CuAs [P6₃/mmc] by r2SCAN => V/N 16 Å³ per atom
ScAg4 [I4/m] by r2SCAN => V/N 18 Å³ per atom; vs experiment: volume = 17.58 Å³/atom (diffraction)
Ti15IrS32 [R3m] by r2SCAN => V/N 20 Å³ per atom
Zr2Sb [I4/mmm] by r2SCAN => V/N 23 Å³ per atom